We ran MS0 on trirutile-type Ta$_2$NiO$_6$ and found that its maximum site-projected spin moment is 1.704 μB. Experimentally, Ta2NiO6 (P42/mnm) has an ordered moment of 1.6 μB (for Ni, 1.5 K, neutron powder diffraction).

When P substituting for O (4-fold site) in RbCrS2O8 [P-3] (1 in 24) is calculated with WC, the maximum site-projected spin moment is 2.365 μB.

When Cr$_2$CuO$_4$ [Fd-3m] is calculated with HSE06 hybrid DFT, the maximum site-projected spin moment is 2.825 μB. Experimentally, Cr2CuO4 (Fddd) has an ordered moment of 2.61 μB (for Cr, 2 K, neutron powder diffraction).

We ran optB86b-vdW+U on MnZnY$_2$O$_6$ [C2/m] and found that its maximum site-projected spin moment is 3.058 μB.

When the RuRb$_2$Cl$_5$Br(100) surface [I4mm] (14.1 Å thick film) is calculated with HSE06 hybrid DFT, the maximum site-projected spin moment is 1.560 μB.

When LiFeCl4 [I-4] is calculated with TASK, the maximum site-projected spin moment is 4.055 μB.

We ran DD-r2SCANH on a neutral $\mathrm{V_{K}}$ center (site 1 of 2) in KSe [P-62m] (36-atom simulation cell) and found that its maximum site-projected spin moment is 0.111 μB.

We ran HISS on a 2D sheet of V$_2$TiSe$_6$ and found that its maximum site-projected spin moment is 1.745 μB.

When RuNbO4 [I41md] is calculated with HSE06 hybrid DFT, the maximum site-projected spin moment is 0.695 μB.

When the (101) surface of Fe5Co3Pd2 [P4/mmm] (8.1 Å film) is calculated with GGA-PBEsol (remark: doubtful: the result may have an error that comes from the set-up or the analysis), the maximum site-projected spin moment is 3.115 μB.

We ran HSE06 hybrid DFT on S substituting for Br in RbCaBrI2 [P21/m] (1 in 6) (remark: doubtful: the result may have an error that comes from the set-up or the analysis) and found that its maximum site-projected spin moment is 0.738 μB.

We ran r2SCAN+D3(BJ) on the CuNaF$_3$(100) surface [Pnma] (8.3 Å thick film) and found that its maximum site-projected spin moment is 0.780 μB.